First-principles data

r2SCAN meta-GGA gives orthorhombic Ga5Al3Sb4As4 [Amm2] (uniaxial strain ∥ [100]: +1.5%) (remark: without LO-TO splitting) a top zone-centre optical mode of 344 cm-1.

r2SCAN meta-GGA gives rhombohedral InGaN2 [R3m] (remark: without LO-TO splitting) a top zone-centre optical mode of 702 cm-1.

Experiment gives unstrained SiO2 (rutile (stishovite), P42/mnm) a highest zone-centre phonon of 967 cm⁻¹ (Raman scattering). r2SCAN meta-GGA gives orthorhombic SiO2 (silicon dioxide) [C2221] ([100], [010] shear strain component = +2.4%) (remark: without LO-TO splitting) a top zone-centre optical mode of 1257 cm-1.

DFT (PBEsol) predicts that Zn2In3GaO8 [R-3m] (remark: without LO-TO splitting) has a top zone-centre optical mode of 603 cm-1.

HSE12+SOC predicts that hexagonal Ca2Cu2SiGe [P-6m2] (remark: doubtful: it relaxed to a cell whose proportions differ from the given one's by over 8%; without LO-TO splitting) has a top zone-centre optical mode of 295 cm-1.

PET-OMAD-S (machine-learned potential) predicts that trigonal InGa3PSb3 [P3m1] (remark: without LO-TO splitting) has a top zone-centre optical mode of 304 cm-1.

r2SCAN+D3(BJ) predicts that monoclinic ZrTiSe4Br4 [C2] (with the lattice vectors of ZrTiS4Br4) (remark: without LO-TO splitting) has a top zone-centre optical mode of 340 cm-1.

DFT (PBEsol) predicts that tetragonal Cd2SnSiAs4 [I-42m] (remark: without LO-TO splitting) has a top zone-centre optical mode of 384 cm-1.

DFT (PBEsol) gives rhombohedral Ag3AuTeSe [R3] (under biaxial strain of -1.6% in the (0001) plane) (remark: without LO-TO splitting) a top zone-centre optical mode of 188 cm-1.

MACE-MPA-0 (machine-learned potential) predicts that cubic Pd7Cd [Fm-3m] (uniaxial [110] strain of +2.4%, laterally clamped) (remark: without LO-TO splitting) has a top zone-centre optical mode of 195 cm-1.

r2SCAN meta-GGA predicts that MgHgS2 [P3m1] (remark: without LO-TO splitting) has a top zone-centre optical mode of 328 cm-1.

HSE06 hybrid DFT predicts that NiAl4Pb [P4/mmm] (remark: without LO-TO splitting) has a top zone-centre optical mode of 315 cm-1.

optPBE-vdW predicts that MgNbCu4 [F-43m] (remark: without LO-TO splitting) has a top zone-centre optical mode of 320 cm-1.

HISS gives cubic VCu [Pm-3m] (remark: without LO-TO splitting) a top zone-centre optical mode of 234 cm-1.

DFT (PBEsol) predicts that tetragonal ZrPbO4 [I41/a] (remark: without LO-TO splitting) has a top zone-centre optical mode of 640 cm-1.

r2SCAN meta-GGA gives trigonal Mg3Cd3Se2Te4 [P3m1] (under biaxial strain of +0.5% in the (0001) plane) (remark: without LO-TO splitting) a top zone-centre optical mode of 301 cm-1.